Compound, Symmetry, Theory, Remark, Highest zone-center phonon [cm-1], experiment
ordered Ba₀.₅Ca₀.₅O₂, P1̄, DFT-r2SCAN, without LO-TO splitting, 916, -
Bi₂Ti₄O₁₁, C2/m, DFT-HSE06, without LO-TO splitting, 918, -
BaYCuSe₃, Cmcm, r2SCAN+rVV10, without LO-TO splitting, 209, -
Ca₅Pb₂SnBr₁₆, Cm, HSEsol, without LO-TO splitting, 240, -
Ga₂Si₃O₉, P6₃/mcm, DFT-r2SCAN, without LO-TO splitting, 1147, -
PbB4O7, Pmn21, DFT-r2SCAN, without LO-TO splitting, 1332, -
pyroxene-type BiGaO₃, -, DFT-r2SCAN, without LO-TO splitting, 729, -
Ca2Bi2O5, P-1, DFT-r2SCAN, without LO-TO splitting, 640, -
thortveitite-type Cd₂V₂O₇, -, DFT-HSE06, without LO-TO splitting, 957, -
epsilon-Ag₂V₄O₁₁, -, DFT-r2SCAN, without LO-TO splitting, 1015, -
Ta3N5, Cmcm, DFT-r2SCAN, without LO-TO splitting, 898, "Ta3N5 (orthorhombic Ta3N5, Cmcm): highest zone-centre phonon 910 cm⁻¹ (film, 300 K, Raman spectroscopy)"
Ca2GeO4, Pnma, DFT-r2SCAN, without LO-TO splitting, 753, -
BiMg2VO6, Cmcm, DFT-HSE06, without LO-TO splitting, 980, -
TbMg4O(BO3)3, Cm, DFT-r2SCAN, without LO-TO splitting, 1429, -
CaAl2O4, P21/m, DFT-r2SCAN, without LO-TO splitting, 756, -
Zn₂Ga₂O₅, R3m, DFT-r2SCAN, without LO-TO splitting, 679, -
BaTa2O6, P-31m, DFT-HSE06, without LO-TO splitting, 786, -
Sr₄Cu₂O₇, P2₁/c, DFT-r2SCAN, without LO-TO splitting, 688, -
thortveitite (Sc₂Si₂O₇), -, DFT-HSE06, without LO-TO splitting, 1162, -
ZrW2O8, P-3m1, r2SCAN+rVV10, relaxed again to a c axis 7% shorter than its try's; without LO-TO splitting, 1048, "ZrW2O8 (P213): highest zone-centre phonon 1030 cm⁻¹ (powder, 298 K, Raman)"
SrSnO₃, P6₃/mmc, DFT-r2SCAN, without LO-TO splitting, 772, -
zircon-type LuVO₄, -, DFT-HSE06, without LO-TO splitting, 945, "highest zone-centre phonon 900 cm⁻¹ (single crystal, polarized micro-Raman spectroscopy)"
La₂Bi₄O₉, P2₁/c, DFT-r2SCAN, without LO-TO splitting, 600, -
ordered Sr₀.₂₅Ca₀.₇₅O, Pm3̄m, DFT-r2SCAN, without LO-TO splitting, 406, -